Simulation summary

Compound & Symmetry & Case & Functional & Remark & Result & measured \\
\hline
Ba$_{2}$Pd$_{3}$Bi$_{3}$ & #71 & - & DFT-r2SCAN & - & volume 28.8 Å³/atom & - \\
MgCdHgTe$_{3}$ & #20 & - & r2SCAN+D4 & - & hole mass (harmonic mean over directions) 0.246 m_e & - \\
Cs$_{2}$Cu$_{2}$ZrTe$_{4}$ & #21 & - & DFT-HSE06 & - & lattice constant a 6.335 Å; lattice constant b 15.52 Å; lattice constant c 6.339 Å; density 5.299 g/cm³; mean distance to the nearest neighbour 2.975 Å; shortest distance from Zr to its first shell of neighbours 2.724 Å & - \\
Li$_{2}$EuGeS$_{4}$ & #121 & (100)-plane biaxial strain: +1.5%, cell clamped out of plane & DFT-r2SCAN & - & net magnetic moment 0.88 μB/atom & - \\
Bi$_{2}$Ta$_{2}$O$_{7}$ & #227 & - & vdW-DF-C09 & doubtful: it includes the strain energy of another functional's geometry & formation energy -2.32 eV/atom & - \\
ZnS2C2Se6F6 & R-3 & at 4 GPa & r2SCAN+D3(BJ) & - & volume 16.7 Å³/atom & - \\
KCN & #9 & P = 0.5 GPa & DFT-PBEsol & - & calculated band gap 5.19 eV & - \\
AgSb$_{2}$Br$_{12}$ & #2 & under biaxial strain of +1.2% in the (001) plane & DFT (LDA) & - & calculated band gap 0.00 eV & - \\
Sc$_{4}$Ag$_{2}$NiAl & #166 & - & HSEsol+SOC & - & volume 18.4 Å³/atom & - \\
CrTe$_{2}$ & #58 & (001)-plane biaxial strain: +1%, cell clamped out of plane & DFT-HSE06 & not the ground state & net magnetic moment 0.00 μB/atom & unstrained CrTe2 (P-3m1): saturation moment per atom 0.7 μB (magnetisation) \\
Co$_{3}$Au$_{3}$In$_{2}$ & #6 & - & DFT-HSE06 & - & calculated band gap 0.00 eV & - \\
Ca$_{2}$TiRh$_{3}$ & #166 & - & OFR2 & - & density of states within about 0.2 eV of the Fermi level 0.803 states/eV per atom & - \\
ZrMo2O8 & C2/m & -1.6% uniaxial strain along [001] & TASK & - & calculated band gap 3.78 eV & - \\
Hg$_{3}$BiI$_{3}$ & #6 & - & MN15-L & - & reflectance at 589 nm 29.72 %; refractive index at 589 nm 3.139; extinction coefficient at 589 nm 0.858; refractive index at 193 nm 1.603; extinction coefficient at 193 nm 1.573 & - \\
W$_{2}$CoAl$_{3}$ & #166 & under biaxial strain of -3% in the (0001) plane & DFT-r2SCAN & - & calculated band gap 0.00 eV & - \\
Sb2O2Se & Immm & at 1.5 GPa & DFT-r2SCAN & - & density of states within about 0.2 eV of the Fermi level 0.055 states/eV per atom & - \\